formula, symmetry, case, theory, remark, result, expt.
L12 LaPd₃, Pm3̄m, -, SevenNet-0 (machine-learned potential), -, volume 19.0 Å³ per atom, volume = 18.85 Å³/atom (diffraction)
ordered MoSe₀.₅Te₁.₅, P6̄m2, "As_Se defect, site fraction 1/6", PET-OMat-S (machine-learned potential), doubtful: it includes the strain energy of another functional's geometry, substitution energy 1.12 eV, -
LiBGeO4, I-4, "(100) surface, 11.4 Å film", LDA, doubtful: it includes the strain energy of another functional's geometry, surface energy 1.54 J/m², -
Fe2Co3PtNi2, R3m, -, PET-OMat-S (machine-learned potential), -, bulk modulus 178 GPa, -